Computed values

[r²SCAN+rVV10] Br4 F2 K2 Nb1 (C2/m, No. 12): ΔEf = -2.12 eV atom⁻¹
[r²SCAN] Hf3 O11 Ta2 (P-1, No. 2): ΔEf = -3.33 eV atom⁻¹
[r²SCAN] B4 Be1 Ti2 (Immm, No. 71): ΔEf = -0.39 eV atom⁻¹
[PBE] SrLaAsTe (P4/mmm): ΔEf = -1.54 eV atom⁻¹
[PBE] B1 Co1 Mn1 (P-62m, No. 189): ΔEf = -0.31 eV atom⁻¹
[r²SCAN] Ge1 Mn1 P2 (I-42d, No. 122): ΔEf = -0.27 eV atom⁻¹
[r²SCAN+D4] Cl2 N2 S3 (P2_1, No. 4): ΔEf = 0.15 eV atom⁻¹
[optB86b-vdW] Ba2 Cl2 Hf2 O5 (I4/mmm, No. 139): ΔEf = -3.29 eV atom⁻¹
[r²SCAN+U] MnO (R-3m): ΔEf = -1.93 eV atom⁻¹; vs expt.: MnO (manganosite, Fm-3m): formation enthalpy = -385.22 kJ/mol (298 K, calorimetry)
[r²SCAN] Tl2CO3 (R32): ΔEf = -1.20 eV atom⁻¹; vs expt.: Tl2CO3 (C2/m): formation enthalpy = -700 kJ/mol (298 K)
[r²SCAN] Rb2RuTaO6 (Fm-3m): ΔEf = -2.05 eV atom⁻¹
[r²SCAN] In1 Ni3 (Pm-3m, No. 221): ΔEf = -0.04 eV atom⁻¹; vs expt.: In1 Ni3 (P63/mmc): formation enthalpy = -46.93 kJ/mol (298.15 K, experimental value quoted from Schmid)
[HSEsol] Li3 Lu1 O3 (R-3, No. 148): ΔEf = -2.56 eV atom⁻¹
[r²SCAN] Cd1 Rh4 Y1 (F-43m, No. 216): ΔEf = -0.46 eV atom⁻¹
[HSE06] CaSeO4 (I41/a): ΔEf = -1.69 eV atom⁻¹; vs expt.: CaSeO4 (phase not stated): formation enthalpy = -265.25 kcal/mol (298 K)
[PBE] InZrF7 (P21): ΔEf = -3.15 eV atom⁻¹